compound; space group; system; theory; result; observed
tetragonal Na2RuF6 (sodium ruthenium fluoride); P42/mnm; -; r2SCAN meta-GGA; V/N 13.8 Å^3/atom; -
monoclinic Cu3HfO5 (copper hafnium oxide); P21; -; r2SCAN meta-GGA; V/N 10.7 Å^3/atom; -
monoclinic Zn2BeO3 (zinc beryllium oxide); Cc; -; r2SCAN meta-GGA; ΔH_f -2.05 eV per atom; -
Al2O3; Pbcn; -; derived from diffusion Monte Carlo on cohesion (with LDA's fixed nodes) and from the RPA on formation and cohesion (on r²SCAN's orbitals); RPA underbinding in the cohesive energy 0.27 eV per atom; -
cubic RbFe3O5 (rubidium iron oxide); Fm-3; -; r²SCAN+U; V/N 16.6 Å^3/atom; -
NaBe2BC2; Pnma; -; r2SCAN meta-GGA; "density ρ 2.02 g/cm3; signed distance to the hull of all other phases (positive above) 146 meV atom⁻¹; cohesive energy 5.08 eV per atom"; -
monoclinic ZrO(CO3); P21/m; -; r²SCAN+rVV10; magnetization M 0.00 μB/atom; -
cubic MoCrGa8 intermetallic; Pm-3m; -; r2SCAN meta-GGA; "density ρ 6.26 g/cm3; signed distance to the hull of all other phases (positive above) 0 meV atom⁻¹; cohesive energy 3.32 eV per atom; electronic DOS g(E_F) 0.06 per eV per atom"; -
cubic CoIrBe2 intermetallic; Fm-3m; -; r2SCAN meta-GGA; ΔH_f -0.42 eV per atom; -
orthorhombic FeNi2Si3 (iron nickel silicide); Pnma; -; r2SCAN meta-GGA; V/N 11.8 Å^3/atom; -
B20 CoSi; -; -; r2SCAN meta-GGA; "modulus of elasticity in shear 133 GPa; modulus of elasticity in tension 337 GPa"; -
hexagonal Mn3AlC2 (manganese aluminum carbide); P63/mmc; double counting: fixed, bands: r2scan, kelvin: 600; r²SCAN+DMFT at 600 K with a fixed double counting; magnetic-ion character at the poorer band edge in DMFT, set to 0 if gapless or if a wide band determines the gap 0.00 %; -
monoclinic AuSe3 (gold selenide); P2/c; -; optB86b-vdW; V/N 23.7 Å^3/atom; -
orthorhombic K2Na2VMo3O12; Fmmm; -; r2SCAN meta-GGA; compression modulus 205 GPa; -
Ca5Nb3O12; P21/c; -; r2SCAN meta-GGA; "modulus of elasticity in shear 80 GPa; modulus of elasticity in tension 205 GPa"; -
monoclinic V2GeAs; P21/m; (101) surface; r2SCAN meta-GGA; surface energy per unit area 1.55 J m-2; -
orthorhombic CaCuO2 (calcium copper oxide); Cmmm; -; r²SCAN+U+rVV10; compression modulus 132 GPa; CaCuO2 (P4/mmm): bulk modulus = 96 GPa
Lu3Sc2Al3O12; Ia-3d; -; r2SCAN meta-GGA; magnetization M 0.00 μB/atom; -
Mn2ZnSn; Cmcm; -; r²SCAN+rVV10; "maximum atomic magnetic moment μ_max 3.81 Bohr magnetons; saturation magnetic polarisation J_s 0.00 T; unsigned degree of spin polarisation at E_F 0.00 %; energetic preference for ferromagnetism over the lowest-lying alternative ordering -33 meV per magnetic atom"; -
Be7C2N2; R3m; -; HSE06 hybrid DFT; calculated direct band gap 4.17 eV; -
Re2MnB; Cmcm; -; DFT (PBEsol); "modulus of elasticity in shear 158 GPa; modulus of elasticity in tension 406 GPa"; -
YBiCoO6; P-1; -; r²SCAN+U+rVV10; ΔH_f -1.75 eV per atom; -
Cr3O5; C2/c; -; HSE06 hybrid DFT; calculated band-gap energy 1.37 eV; -
TiF4; P-421m; -; r²SCAN+rVV10; V/N 12.2 Å^3/atom; -
RhHfO2(BO3); P21/c; -; r2SCAN meta-GGA; V/N 10.0 Å^3/atom; -
Cu2NiWS5; P-3m1; -; r²SCAN+rVV10; "density ρ 6.09 g/cm3; signed distance to the hull of all other phases (positive above) 111 meV atom⁻¹; cohesive energy 4.55 eV per atom; electronic DOS g(E_F) 0.38 per eV per atom"; -
triclinic SnRu2Se4 (tin ruthenium selenide); P1; -; r²SCAN+rVV10; magnetization M 0.00 μB/atom; -
cubic Mn2Fe3Ge (manganese iron germanide); P4332; -; r2SCAN meta-GGA; V/N 13.6 Å^3/atom; -
LaMg2MnGaP4; P21/m; -; r²SCAN+rVV10; "maximum atomic magnetic moment μ_max 3.16 Bohr magnetons; saturation magnetic polarisation J_s 0.00 T; energetic preference for ferromagnetism over the lowest-lying alternative ordering -131 meV per magnetic atom"; -
HfO2; Pca21; -; HSE06 hybrid DFT; "calculated direct band gap 6.33 eV; calculated energy gap including spin-orbit interaction 6.05 eV"; "HfO2 (monoclinic, P21/c): smallest direct gap = 5.61 eV (powder, 300 K, diffuse reflectance); HfO2 (phase not stated): band gap = 5.65 eV (indirect)"
cubic Co6NiGe (cobalt nickel germanide); Fm-3m; -; r2SCAN meta-GGA; "density ρ 9.06 g/cm3; signed distance to the hull of all other phases (positive above) 117 meV atom⁻¹; cohesive energy 4.56 eV per atom; electronic DOS g(E_F) 1.05 per eV per atom"; -
Fe4Si7; P-4c2; -; r2SCAN meta-GGA; ΔH_f -0.09 eV per atom; -